Computed values

formula, symmetry, observed, method, remark, result
orthorhombic SiSe2, -, volume = 28.28 Å³/atom (diffraction), r2SCAN+rVV10, -, atomic volume 28.0 Å3/atom
U2ZrSe3S3, P-62m, -, DFT-r2SCAN, -, atomic volume 21.0 Å3/atom
Li3Mn2In3O8, C222, -, r2SCAN+U, -, computed band-gap energy 1.19 eV
Ba4InNbO8, Cmmm, -, DFT-r2SCAN, -, computed band-gap energy 3.62 eV
KTi4O8, I4/m, -, DFT-PBE, -, computed band-gap energy 0.00 eV
La2IrO6, P2_1/c, -, "a learned potential, on a structure that the potential relaxed and DFT didn't", -, "mean atomic volume of the structure optimised with a machine-learned potential and not with DFT 14.31 Å3/atom; E_f (MLIP energy and geometry, not DFT-relaxed) -2.446 eV per atom; MLIP energy above competing phases (MLIP-relaxed structure, no DFT relaxation) 19 meV/atom"
Hf2Zr3Au3B, P6_3/mcm, -, DFT-PBE, -, calculated density 12.02 g/cc; ΔE vs. competing phases 26 meV/atom; cohesion energy 5.75 eV per atom; DOS(EF) 1.03 per eV per atom
Fe2Ni3Pt3, R-3m, -, DFT-r2SCAN, -, calculated density 13.88 g/cc; ΔE vs. competing phases 57 meV/atom; cohesion energy 5.26 eV per atom; DOS(EF) 0.58 per eV per atom
FeIr3, Cmmm, -, DFT-r2SCAN, -, magnetic moment 0.00 μ_B/atom
Na4Ti5O12, P-3, -, DFT-r2SCAN, -, formation energy -2.98 eV per atom
Hf2Zr, Pmma, -, DFT-r2SCAN, -, magnetic moment 0.00 μ_B/atom
LiBe2(BO3)F2, C2, -, DFT-r2SCAN, -, atomic volume 11.5 Å3/atom
Fe3As, Fm-3m, -, DFT-r2SCAN, the magnetic order is undecided, maximum local magnetic moment 2.82 Bohr magnetons; μ0M 1.80 T; modulus of the electron spin polarization P(EF) 51 %; E(lowest non-FM order) − E(FM) 0.0 meV per magnetic atom
PbCuO(OH)5, P1, -, r2SCAN+rVV10, -, computed min. direct gap 1.13 eV
Tl2SeCl6, Fm-3m, -, HSE06 under pressure (with r2SCAN+rVV10's cells and pressures), -, dE_g/d ln V of the lowest direct gap (HSE06) 2.06 eV
Li4TiTcO6, C2/m, -, DFT-r2SCAN, -, magnetic moment 0.00 μ_B/atom
Pb3UO6, P2_1/c, -, r2SCAN+rVV10, -, magnetic moment 0.00 μ_B/atom
LiPd5Be3Ga, P4/mmm, -, DFT-r2SCAN, -, magnetic moment 0.00 μ_B/atom
MnFeB2, Pmc21, -, DFT-PBE, -, atomic volume 8.2 Å3/atom
RbNa2HoBr6, C2, -, DFT-HSE06, 4f levels left out, computed band-gap energy 5.83 eV
CsTl3Te4, I422, -, r2SCAN+rVV10, -, atomic volume 36.1 Å3/atom
Cs2PtP2, Cmcm, -, DFT-HSE06, -, computed band-gap energy 1.66 eV
Mg3Ni4O8, R-3m, -, PBE+U, -, calculated density 4.82 g/cc
CuIn2TiO6, Pmmn, -, r2SCAN+U, -, calculated density 6.17 g/cc; ΔE vs. competing phases 20 meV/atom